Simulation summary

La₃YO₆ (R3̄, rhombohedral); SCAN; theoretical band gap 4.25 eV
La₂Co₃ (Cmce, orthorhombic); r2SCAN; density 7.56 g/cm³; energy above competing phases 37 meV/atom; cohesive energy 4.43 eV/atom; states at Fermi level 0.69 per eV per atom
YCu (Cmcm, orthorhombic); r2SCAN; energy of formation -0.23 eV/atom; vs expt.: YCu (Pm-3m): formation enthalpy -39 kJ/mol
corundum-type Ti2O3 (R-3c); a learned potential, quasi-harmonic to first order, on a structure that the potential relaxed and DFT didn't; mean linear thermal expansion at 300 K by a learned potential 5.1 10⁻⁶/K; mean linear thermal expansion from 300 to 1000 K by a learned potential 6.5 10⁻⁶/K; mean Grüneisen parameter at 300 K by a learned potential 1.10; thermal pressure coefficient at 300 K by a learned potential 3.28 MPa/K; thermal expansion along a at 300 K by a learned potential 1.4 10⁻⁶/K; thermal expansion along b at 300 K by a learned potential 1.4 10⁻⁶/K; vs expt.: linear thermal expansion coefficient 26 10⁻⁶/K (along c, 283 to 333 K), Grüneisen parameter 1.13, linear thermal expansion coefficient -5.8 10⁻⁶/K (along a, 283 to 333 K)